orthorhombic PbVS3 [Cmc2_1], spins ferromagnetic by r2SCAN meta-GGA => total magnetic moment per atom 0.2 μB/atom
trigonal SrTiV2O8 [P-3m1], +1.2% biaxial strain in the (11-20) plane by PET-OMat-S (machine-learned potential) => total energy per atom referenced to zero strain 1.480 meV per atom, direction-averaged in-plane stress σ_ip (positive for tension) 1.308 GPa
orthorhombic CoPtNi2Si5 [Imm2], +4.5% biaxial strain in the (001) plane by r2SCAN meta-GGA => lattice parameter a 3.948 Å, length of lattice vector b 3.959 Å, lattice parameter c 15.79 Å, ρ_calc 6.886 g/cm³, average nearest-neighbour interatomic distance 2.327 Å, shortest Pt–neighbor distance in the first coordination shell 2.485 Å
trigonal PdAuCu3In [P3m1] by HSE06 hybrid DFT => calculated band gap 0.0 eV
In2AgP [Cmcm] by PET-OMAD-S (machine-learned potential) (remark: doubtful: it relaxed to a cell whose proportions differ from the given one's by over 8%) => enthalpy of formation 0.1 eV/atom
Tl2SCl4Br2 [I4/mmm], on the lattice of Tl2SeCl4Br2 by HSE06 hybrid DFT => calculated band gap 2.6 eV
cubic Pd7Cd [Fm-3m] by PET-MAD-S 1.6 (machine-learned potential) => longitudinal wave velocity of the polycrystalline aggregate 4.335 km/s, S-wave velocity of the polycrystalline material 1.953 km/s, Debye temperature from elastic constants 264.0 K
PdAg2F5 [C2/m] by SevenNet-l3i5 (machine-learned potential) => enthalpy of formation -1.2 eV/atom
TiRuFeAl [F-43m] by AM05+SOC => electronic density of states near the Fermi level (within about 0.2 eV) 0.918 states/eV per atom, maximum site-projected spin moment 0.813 μB, highest atom-resolved orbital moment m_L in absolute value 0.052 μB
trigonal Pb2BO3Br [P321] by MACE-MPA-0 (machine-learned potential) => cell volume per atom 21 A^3/atom
tetragonal Sc2HfPd [P4/mmm] by MS0 => calculated band gap 0.0 eV
Na3Ag3As2 [R-3m] by PBE0@PBE => calculated minimum vertical band gap 1.677 eV
RbKP6 [I422] by MGGAC (remark: doubtful) => orientationally averaged effective hole mass (harmonic average) 0.504 m_e
rhombohedral Ga2B5As2Sb5 [R3m] by PET-OMat-S (machine-learned potential) => bulk modulus B_0 80 GPa
Mn5Co [P-62m], +1.5% shear strain between [0001] and [11-20] by DFT (PBEsol) => 589 nm reflectivity 72.59 %, n at 589 nm 4.936, extinction coefficient κ (λ = 589 nm) 6.067, n at 193 nm 0.903, extinction coefficient κ (λ = 193 nm) 2.058
monoclinic SnAu2SbBi2 [Cm], at 1 GPa by optPBE-vdW => electronic density of states near the Fermi level (within about 0.2 eV) 0.321 states/eV per atom
Cs2ScAgCl6 [Fm-3m] by DFT (PBEsol) => enthalpy of formation -1.9 eV/atom
tetragonal Co2PtAl3 [P4/mmm] by TPSS => cell volume per atom 12 A^3/atom
tetragonal Hf2IrPtCu2Al2 [P4mm] by MS0 => calculated band gap 0.0 eV
monoclinic Y4N2STe2 [C2/m], -1.6% uniaxial strain along [001] by r2SCAN meta-GGA => total energy per atom referenced to zero strain 0.951 meV per atom, σ (uniaxial, tension positive) -0.706 GPa
tetragonal Fe5Co2Pt2Ni [P4mm], +2.4% biaxial strain in the (100) plane by r2SCAN meta-GGA => total magnetic moment per atom 2.0 μB/atom
orthorhombic Fr3RbBrCl3 [Amm2] by DD-r2SCANH => calculated band gap 7.2 eV
monoclinic Ba3IrO6 [C2/m], +1.2% biaxial strain in the (010) plane by vdW-DF-cx => maximum site-projected spin moment 1.441 μB
trigonal ZrSnS2Se2 [P-3m1], on the lattice of TiSnS2Se2 by HSE06+D3 => calculated band gap 0.9 eV
zinc-blende cadmium sulphide, +3% uniaxial strain along [110] by optB88-vdW => effective mass of electrons 0.10 m_e [observed: unstrained CdS (hexagonal, P63mc): electron mass = 0.21 m_e]
β-dimolybdenum nitride by r2SCAN meta-GGA => lattice parameter a 4.257 Å, lattice parameter c 7.916 Å, ρ_calc 9.534 g/cm³, average nearest-neighbour interatomic distance 2.089 Å [observed: a = 4.21, c = 8.06 Å (tetragonal), density = 9.3 g/cm³ (β, tetragonal)]
L10 NiFe [P4/mmm], +1.12% shear strain between [001] and [100] by r2SCAN meta-GGA => electronic density of states near the Fermi level (within about 0.2 eV) 0.551 states/eV per atom, average electron speed at the Fermi level 5.722 10⁵ m/s, spin polarization around the Fermi energy -55.71 %, maximum site-projected spin moment 3.033 μB [observed: unstrained NiFe (alloy, Fm-3m): ordered moment = 2.6 μB (for Fe, neutron diffuse scattering)]
MnTe [I-4m2] by HSE06 hybrid DFT => total magnetic moment per atom 0.0 μB/atom
trigonal V2PdAuS4 [P312], +1% uniaxial strain along [0001], other dimensions held by DFT (PBEsol) => electronic density of states near the Fermi level (within about 0.4 eV) 0.445 states/eV per atom, total energy per atom referenced to zero strain 1.978 meV per atom, σ (uniaxial, tension positive) 4.170 GPa
trigonal V3Mo2Cr4 [P-3m1] by BEEF-vdW => cell volume per atom 13 A^3/atom
tetragonal TiMnTe8 [P422] by r2SCAN meta-GGA (remark: doubtful) => spin polarization around the Fermi energy 37.61 %
tetragonal pentatungsten trisilicide by HSE06 hybrid DFT => cell volume per atom 14 A^3/atom